With DFT (r2SCAN), we obtain for hexagonal CoIrB2 (P-6m2) an E_hull (compound itself excluded from the hull) of 72 meV per atom and a N(EF) of 0.20 per eV per atom.

Calculations on tetragonal RaRh2Ge2 (I4/mmm) with DFT (PBEsol) yield a ρ(300 K) for 8 nm × 8 nm wire of 26.2 μΩ·cm.

With DFT (r2SCAN), we obtain for rhombohedral Tl2PdBr6 (R-3) a high-frequency dielectric constant ε∞ (r2SCAN) of 6.48.

Calculations on monoclinic LiP3S2 (P2_1/m) with DFT (LDA) yield a TD-DFT optical penetration depth δp at λ = 30.4 nm of 328.2 nm, a TD-DFT optical penetration depth δp at λ = 58.4 nm of 24.6 nm, a TDDFT reflectance at 30.4 nm of 0.19 %, a TDDFT reflectance at 58.4 nm of 8.6 % and an absorption length ratio L_abs(30.4 nm)/L_abs(58.4 nm) of 13.3.

Calculations on CsOCN (Ima2) with DFT (r2SCAN) yield a volumetric mass density of 3.40 g/cm3, an E_hull (compound itself excluded from the hull) of -21 meV per atom and a cohesive energy Ec of 5.07 eV per atom.

Calculations on monoclinic ZnBe3I4Br4 (C2) with r2SCAN+rVV10 yield a volumetric mass density of 4.01 g/cm3, an E_hull (compound itself excluded from the hull) of 22 meV per atom and a cohesive energy Ec of 2.97 eV per atom.

With r2SCAN, of the electrons alone, at long wavelengths, we obtain for trigonal Li2GeTe2 (P-3m1) a double refraction of 1.151 and an index of refraction (n) of 3.690.

With hybrid DFT (HSE06), we obtain for hexagonal KGe3NbO9 (P-6c2) a calculated minimum direct band gap of 5.24 eV.

With DFT (r2SCAN), we obtain for SrTiCl6 (P1) a magnetization M of 0.00 Bohr magnetons per atom.

With PBE0, we obtain for cubic Ca(OH)F (P2_13) a calculated bandgap energy of 8.08 eV.

With hybrid DFT (HSE06), we obtain for alpha-PbSnF4 a calculated bandgap energy of 4.24 eV. In the lab, PbSnF4 (fluorite, Fm-3m) shows a band gap of 3.5 eV (quenched to room temperature).

With DFT (r2SCAN), we obtain for wurtzite GaSb (P63mc) a high-frequency dielectric constant ε∞ (r2SCAN) of 13.36. In experiments on GaSb (F-43m), the electronic permittivity is 13.8 (300 K).

With r2SCAN+rVV10, we obtain for BiInSe2I (R3m) a V/N of 32.5 Å³/atom.

Calculations on tetragonal Mg2MnSbN (P4/mmm) with DFT (r2SCAN) yield an electron effective mass for density of states calculations of 0.62 m_0, a smallest principal value of the conduction-band effective mass tensor of 0.23 m_0, a m*e along the heaviest axis of 2.91 m_0, an energy separation to the next conduction band at the CBM of 0.41 eV, a valence-band DOS effective mass of 0.84 m_0 and a lowest hole effective mass in any crystal direction of 0.41 m_0.

Calculations on tetragonal BaMg2F6 (P4/mmm) with r2SCAN+rVV10 yield a static dielectric constant κ of 6.1.

Calculations on trigonal Na2PtF6 (P321) with DFT (r2SCAN) (remark: without LO-TO splitting) yield an ω_max(Γ) of 603 cm-1.

With DFT (r2SCAN), we obtain for tetragonal Be3Pt2Se5 (I-4m2) a calculated bandgap energy of 1.18 eV.

With phonons at Γ and the response to a field (r2SCAN), we obtain for monoclinic RbCuPdSe5 (P2_1/m) a static relative permittivity supplied to AMSET of 11.3 and an effective POP energy of 12 meV.

With a calculation of effective masses (r2SCAN on HSE06's structure, without spin-orbit coupling), we obtain for CaSn(BO3)2 (R-3) a direction-averaged hole mass of 3.31 m_0, an electron effective mass for density of states calculations of 0.72 m_0, a smallest principal value of the conduction-band effective mass tensor of 0.58 m_0, a m*e along the heaviest axis of 1.23 m_0, an energy separation to the next conduction band at the CBM of 2.81 eV and a valence-band DOS effective mass of 9.80 m_0.

With r2SCAN+rVV10, we obtain for orthorhombic SnF2 a V/N of 17.0 Å³/atom. Experiment gives it a volume of 18.11 Å³/atom (diffraction).

With DFT (r2SCAN), we obtain for rhombohedral ordered InTe0.5Se0.5 (R3m) a V/N of 34.1 Å³/atom.

With r2SCAN+rVV10, we obtain for γ-PdCl2 (P21/c) a volumetric mass density of 4.53 g/cm3 and a cohesive energy Ec of 3.07 eV per atom. As measured, PdCl2 (orthorhombic, Pnnm) has a density of 4 g/cm³ (291 K). As measured, PdCl2 (phase not stated) has a cohesive energy of 2.83 eV per atom (heats of formation).

With hybrid DFT (HSE06), we obtain for rhombohedral Na3SCl (R3c) a calculated bandgap energy of 3.55 eV.

Calculations on trigonal RbGeSiH (P3m1) with DFT (r2SCAN) yield a volumetric mass density of 3.53 g/cm3, an E_hull (compound itself excluded from the hull) of 24 meV per atom and a cohesive energy Ec of 3.07 eV per atom.